Compound; Symmetry; Case; Theory; Remark; Result; measured
EuRhSi; P4/nmm, No. 129; -; PBEsol+U; -; net moment 2.45 μB per atom; -
Na3H2At; I4/mmm, No. 139; -; PBEsol; -; "lowest optical phonon at the zone centre (negative if imaginary) 61.83 cm⁻¹; mean electronic relative permittivity 3.847; long-wavelength refractive index (mean over directions) 1.961; birefringence (extraordinary less ordinary index) 0.019"; -
Ca2PdAu; Fm-3m; +1% biaxial strain in the (110) plane; WC; -; "density of states within about 0.2 eV of the Fermi level 0.462 states/eV per atom; mean Fermi velocity 6.865 10⁵ m/s"; -
Y2RhAgAl4; Amm2, No. 38; -; MS2; doubtful: it includes the strain energy of another functional's geometry; energy of formation -0.64 eV per atom; -
TaVCu6Zn4; I4/mmm, No. 139; -; HISS; -; calculated band gap 0.00 eV; -
NbS2; R-3m, No. 166; under 1.5 GPa; rVV10; -; "density of states within about 0.2 eV of the Fermi level 0.641 states/eV per atom; mean Fermi velocity 4.149 10⁵ m/s"; -
ZrWS4; P-6m2, No. 187; -; rVV10; without LO-TO splitting; top optical phonon 392 cm⁻¹; -
YGa2AlN4; Pmm2, No. 25; same cell size and shape as ScGa2AlN4; DD-PBE0; -; calculated band gap 3.30 eV; -
hexagonal La2O3; P-3m1, No. 164; -; DD-PBE0; -; calculated smallest direct gap 5.840 eV; La2O3 (C-form, Ia-3): optical gap = 5.6 eV (film, onset of strong absorption, UV absorption edge)
MgPd5; Cmmm; +2.4% biaxial strain in the (001) plane, other dimensions held; r²SCAN; -; "density of states within about 0.2 eV of the Fermi level 1.025 states/eV per atom; energy relative to the unstrained cell 16.94 meV/atom; mean in-plane stress, positive in tension 6.909 GPa"; -
RbAu3Si; R3m; +0.5% biaxial strain in the (11-20) plane; PET-OMat-S (machine-learned potential); without LO-TO splitting; top optical phonon 268 cm⁻¹; -
Ni7Ge; Fm-3m, No. 225; -; r²SCAN; without LO-TO splitting; top optical phonon 311 cm⁻¹; -
ScAuAg; I4mm, No. 107; +1% axial strain in the [110] direction; PBEsol; -; "density of states within about 0.2 eV of the Fermi level 0.371 states/eV per atom; mean Fermi velocity 5.428 10⁵ m/s; energy relative to the unstrained cell 1.017 meV/atom; uniaxial stress, positive in tension 1.897 GPa"; -
CsRbCd2P2; P4mm; -; mTASK; -; mean electron mass 0.26 electron masses; -
chalcostibite CuSbS2; -; -1.2% (100) biaxial strain; r²SCAN; -; "lowest optical phonon at the zone centre (negative if imaginary) 34.79 cm⁻¹; mean lattice thermal conductivity at 300 K 3.547 W/(m K); mean lattice thermal conductivity at 300 K with a single isotope of each element 3.560 W/(m K)"; unstrained CuSbS2 (Pnma): thermal conductivity = 1.5 W/(m K) (300 K)
Li3YSc2S3Te3; P31m, No. 157; -0.8% (10-10) biaxial strain; HSE06; -; volume 24.4 Å³ per atom; -
CaSnTe2; P4/mmm; -; SOGGA11; -; energy of formation -1.07 eV per atom; -
CsMg4PAs2; P4/mmm, No. 123; -; LDA; -; volume 24.6 Å³ per atom; -
In7PAs4Sb2; R3m, No. 160; -; AM05; -; calculated band gap 0.00 eV; -
YInSe3; P21/m, No. 11; -; HSE06; doubtful: it includes the strain energy of another functional's geometry; energy of formation -1.38 eV per atom; -
β-cristobalite SiO2; I-42d, No. 122; -; sX-LDA; -; calculated band gap 7.39 eV; SiO2 (quartz, P3121): band gap = 9.0 eV (approximate)
RbPN2; I4/mcm, No. 140; -; PBEsol; -; energy of formation 0.12 eV per atom; -
Ag3C3N3TeS2; Cm; -; DD-r²SCANH; -; calculated band gap 4.34 eV; -
PtAuIn; Imma, No. 74; -; PET-OMat-S (machine-learned potential); -; volume 21.6 Å³ per atom; -
PbMg4SeTe4; I4/mmm, No. 139; -; r²SCAN; -; volume 27.0 Å³ per atom; -
TaV4CN4; P3m1, No. 156; -; WC; -; density of states within about 0.2 eV of the Fermi level 0.431 states/eV per atom; -
Ga2BN2P; Imm2, No. 44; +1% axial strain in the [001] direction; PBEsol; -; "lowest optical phonon at the zone centre (negative if imaginary) 166.0 cm⁻¹; mean lattice thermal conductivity at 300 K 74.69 W/(m K); mean lattice thermal conductivity at 300 K with a single isotope of each element 79.61 W/(m K)"; -
Ag2HgGeSe3Te; Cm, No. 8; -; LDA; -; volume 26.8 Å³ per atom; -
Cd3ZnTe3S; Pmm2, No. 25; -2% axial strain in the [001] direction; PBEsol; without LO-TO splitting; top optical phonon 260 cm⁻¹; -
W3Pd; Pm-3n, No. 223; -; HSE12s+SOC; -; density of states within about 0.2 eV of the Fermi level 0.857 states/eV per atom; -
Zr4N4At3Br; Fmm2; -; rVV10; -; volume 25.1 Å³ per atom; -
NiTaO4; I-4m2; -; r²SCAN+rVV10; doubtful: a missing or small moment may come from starting with too little spin, or none; calculated band gap 0.00 eV; -